First-principles data

In experiments on unstrained Cu2ZnSiS4 (Pmn21), the volume is 18.26 Å³/atom (296 K, diffraction). According to PBEsol, Cu2ZnSiS4 (Pc) (+1.5% biaxial strain in the (001) plane) has a cell volume per atom of 18 Å^3/atom.
According to LDA, NaAsTe2 (R3m, rhombohedral) has a cell volume per atom of 27 Å^3/atom.
When FeN (F-43m) is measured, the volume is 9.99 Å³/atom (diffraction). According to PBEsol, FeN (I4/mmm, tetragonal) has a cell volume per atom of 8 Å^3/atom.
At the r2SCAN+rVV10 level, Zr4Pt3NiGe4 (R3m, rhombohedral) shows a cell volume per atom of 19 Å^3/atom.
According to LDA, ordered In0.25Ga0.75P0.5Sb0.5 (Amm2, orthorhombic) has a cell volume per atom of 25 Å^3/atom.
According to r2SCAN, Ba2Au4ZnGaIn2 (C222) has a cell volume per atom of 25 Å^3/atom.
At the r2SCAN level, LiLuS2 (I41/amd) shows a cell volume per atom of 19 Å^3/atom.
At the r2SCAN+D3(BJ) level, ordered Cs0.5Rb0.5NaTiO3 (Amm2, orthorhombic) (+3.6% uniaxial deformation along [100]) shows a cell volume per atom of 15 Å^3/atom.
According to HSE06, CuAu2Zn (I-4m2, tetragonal) has a cell volume per atom of 15 Å^3/atom.
According to PET-OMat-S (machine-learned potential), La2CuZn (Pmm2, orthorhombic) has a cell volume per atom of 25 Å^3/atom.
According to HSE06, AuNbF6 (Fm-3m, cubic) has a cell volume per atom of 22 Å^3/atom.
Measurements on unstrained PbTiO3 (P4mm) find a volume of 12.68 Å³/atom (298 K, diffraction). According to LDA, tetragonal PbTiO3 (ε_biax = +4.5% in the (110) plane) has a cell volume per atom of 13 Å^3/atom.
At the vdW-DF3-opt1 level, HfTi2Ru3Al6 (Imm2, orthorhombic) shows a cell volume per atom of 15 Å^3/atom.
According to r2SCAN, Sc3NbO (Pm-3m) has a cell volume per atom of 17 Å^3/atom.
According to r2SCAN+rVV10, La6Te4SO (C2/m, monoclinic) has a cell volume per atom of 29 Å^3/atom.
According to vdW-DF-C09, Zr3W (Immm, orthorhombic) has a cell volume per atom of 20 Å^3/atom.
At the PBEsol level, Hf3SnO8 (I-42m, tetragonal) (ε_biax = +1.2% in the (001) plane) shows a cell volume per atom of 11 Å^3/atom.
According to r2SCAN+rVV10, NbMo2Se2Te4 (P3m1, trigonal) has a cell volume per atom of 25 Å^3/atom.
At the r2SCAN level, SrAu2As2 (I4/mmm, tetragonal) shows a cell volume per atom of 22 Å^3/atom.
Experimentally, unstrained WS2 (R3m) has a volume of 17.74 Å³/atom (diffraction). According to rev-vdW-DF2, 3R-WS2 (R3m, rhombohedral) (+1% uniaxial deformation along [11-20]) has a cell volume per atom of 18 Å^3/atom.
According to r2SCAN+D3(BJ), Sr2Ca2IBr7 (Cm) has a cell volume per atom of 36 Å^3/atom.
According to PET-OMat-S (machine-learned potential), LaNi4Ag (F-43m, cubic) has a cell volume per atom of 15 Å^3/atom.
Experimentally, ZrNi2 (Fd-3m) has a volume of 13.78 Å³/atom (diffraction). According to SevenNet-0 (machine-learned potential), cubic Laves phase ZrNi2 has a cell volume per atom of 14 Å^3/atom.
At the r2SCAN0 level, Cs2MnCl5Br (I4mm, tetragonal) shows a cell volume per atom of 31 Å^3/atom.
According to SevenNet-l3i5 (machine-learned potential), CdGa2O4 (P-42m, tetragonal) has a cell volume per atom of 15 Å^3/atom.
At the AM05 level, RhGaS (Pmn21, orthorhombic) (-1% uniaxial deformation along [010]) shows a cell volume per atom of 16 Å^3/atom.
According to PBEsol, LaPtAs (I41md, tetragonal) (ε_biax = +1.5% in the (110) plane) has a cell volume per atom of 22 Å^3/atom.
According to PBEsol, CaGa2Bi2O7 (R32, rhombohedral) has a cell volume per atom of 16 Å^3/atom.
At the r2SCAN+D3(BJ)-ATM+SOC level, In6P2As3Sb (P-4m2, tetragonal) shows a cell volume per atom of 28 Å^3/atom.
At the r2SCAN level, Y2CoZnC (P4/mmm, tetragonal) shows a cell volume per atom of 18 Å^3/atom.
According to PET-OMat-S (machine-learned potential), WIr2Ga (P4/mmm, tetragonal) has a cell volume per atom of 15 Å^3/atom.
According to PET-OMat-S (machine-learned potential), Mg2LaPt2 (I4/mmm, tetragonal) has a cell volume per atom of 21 Å^3/atom.